Zr6NiGe2 (space group P-62m, #189) by GAM => average volume per atom 19.8 Å³/atom
Ba2CoPO6 (space group Fm-3m, #225) by MS-B86bl => average volume per atom 12.0 Å³/atom
LiNbRhIn (space group F-43m, #216), in the LiNbRhAl lattice by r2SCAN0 => theoretical bandgap 1.91 eV
CaY2GaO (space group P4/mmm, #123) by HISS => DOS near EF (about ±0.2 eV) 0.317 states/eV per atom
TiTaFeIr (space group F-43m, #216) by r2SCAN+SOC => net magnetic moment μ 0.41 μ_B/atom
gamma-TiCu, under +1.5% shear between [110] and [001] by HSE12s => DOS near EF (about ±0.2 eV) 0.467 states/eV per atom, ⟨vF⟩ 4.397 10⁵ m/s, ΔE vs. the undeformed cell 0.843 meV/atom, stress in shear 1.185 GPa
BaCu2TiS4 (space group I222, #23) by DFT-PBEsol => theoretical bandgap 0.57 eV
PdTl2F6 (space group P-3m1) by DFT (r2SCAN) => average volume per atom 15.7 Å³/atom
CoAgCuAl (space group Pmmm) by SCAN (remark: doubtful: a missing or small moment may come from starting with too little spin, or none) => DOS near EF (about ±0.2 eV) 0.529 states/eV per atom, ⟨vF⟩ 3.184 10⁵ m/s
FeCoNi4 (space group Pmmm) by SCAN+rVV10 => net magnetic moment μ 1.22 μ_B/atom
MnIr2Al3 (space group P4/mmm, #123), -1.2% isotropic strain within the (110) plane by DFT-PBEsol => perpendicular strain ε⊥ along the (110) normal 0.852 %
TaMoSi3C5 (space group P3m1, #156) by DFT (r2SCAN) => density ρ 6.035 g/cc, mean nearest-neighbour distance 1.941 Å, unit cell dimension a 3.146 Å, c 13.52 Å, mean bond length between the Mo site and its 4 nearest neighbours 2.054 Å
TaNi6Ga (space group P4/mmm, #123) by MACE-MPA-0 (machine-learned potential) => E_form -0.37 eV atom⁻¹
FeCo2Pt5Ni2 (space group P2/m, #10) by DFT-PBEsol => polycrystalline longitudinal sound velocity 4.973 km s⁻¹, polycrystalline shear wave velocity 2.653 km s⁻¹, Debye characteristic temperature from elastic data 375.1 K
LaCdAg3Si2 (space group Amm2, #38) by vdW-DF-C09 (remark: doubtful: the k-mesh, or the interpolation on it, may be too coarse) => DOS near EF (about ±0.2 eV) 0.329 states/eV per atom
α-Sr2VO4 by DFT-PBEsol => average volume per atom 12.8 Å³/atom [observed: volume = 13.22 Å³/atom (diffraction)]
CaLaCd (space group I4mm, #107) by rMS-RPBEl => average volume per atom 34.1 Å³/atom
TlNiAlF6 (space group P312, #149), +2.4% isotropic strain within the (0001) plane by RS-DDH => net magnetic moment μ 0.22 μ_B/atom
TiPt2Al (space group P4/mmm, #123) by hybrid DFT (HSE06) => theoretical bandgap 0.00 eV
B7NP6 (space group I-4m2, #119), (001) plane strained biaxially by +3%, remaining dimensions unchanged by mBJ => electron band mass 0.42 m0
Li4Au3Sb (space group I4/mmm, #139) by DFT-PBEsol => incompressibility 60 GPa
Pd6AuCu (space group P4/mmm) by hybrid DFT (HSE06) => elastic tensor component C44 55.17 GPa, polycrystalline Poisson's ratio ν (Hill average) 0.394, polycrystalline longitudinal sound velocity 4.155 km s⁻¹, polycrystalline shear wave velocity 1.740 km s⁻¹, Debye characteristic temperature from elastic data 238.1 K
Sc2CoGaGe (space group C2/m, #12), -1.5% uniaxial deformation along [100] by DFT-PBEsol => average volume per atom 16.6 Å³/atom
In2AlPAs2 (space group P3m1, #156), under 1.5 GPa by MS1 => average volume per atom 25.3 Å³/atom
Nb3S2 (space group I4/mmm, #139) by DFT (r2SCAN) => DOS near EF (about ±0.2 eV) 0.457 states/eV per atom
Sc3Hf2ZrIr6 (space group Cmmm, #65) by r2SCAN+SOC => E_form -1.03 eV atom⁻¹
foordite SnNb2O6 by DFT (r2SCAN) => unit cell dimension a 17.18 Å, unit-cell parameter b 4.889 Å, c 5.586 Å, density ρ 5.673 g/cc, mean nearest-neighbour distance 1.911 Å, lattice parameter β (conventional cell) 91.40 deg [observed: SnNb2O6 (C2/c): a = 17.12 Å (film, 20 nm, X-ray diffraction, on the paper's own axes)]
C4H5BrIN3 (space group P-1, #2) by rVV10 => lowest optical-branch frequency at the BZ center (negative for an imaginary mode) 40.02 cm-1
CoNi3 (space group I4/mmm, #139) by DFT (r2SCAN) => density ρ 9.212 g/cc, mean nearest-neighbour distance 2.451 Å, unit cell dimension a 3.465 Å, c 14.11 Å, mean bond length between the Co site and its 12 nearest neighbours 2.465 Å
Zn7STe6 (space group I-4m2, #119) by PBEsol+D3 => theoretical bandgap 1.25 eV
La2MnIr3As4 (space group P-4m2) by DFT-PBEsol => average volume per atom 18.4 Å³/atom
NbMoTi2O8 (space group C222, #21) by MS2 => theoretical bandgap 0.00 eV